Simulation summary

SrBiAsO6 in P312, +1.2% biaxial strain in the (0001) plane by r²SCAN -> volume 14.4 Å³ per atom
HgCd3STe3 in Amm2 by GGA-PBEsol -> volume 31.8 Å³ per atom
GaAl4Sb3As2 in R3m by DFT-LDA -> volume 26.2 Å³ per atom
Al4BiAsSb2 in R3m by r2SCAN+D3(BJ) -> volume 28.1 Å³ per atom
Zn4Pb2Se4TeS in Cm by HSE -> volume 28.4 Å³ per atom
YRu2GeSi in I4mm by MACE-MPA-0 (machine-learned potential) -> volume 17.6 Å³ per atom
Ga2O3 in R3m, -1.5% biaxial strain in the (0001) plane by GGA-PBEsol -> volume 10.0 Å³ per atom [lab value: unstrained Ga2O3 (C2/m): volume = 10.44 Å³/atom (273 K, diffraction)]
AlB2N3 in Imm2, at 8 GPa by rSCAN -> volume 7.0 Å³ per atom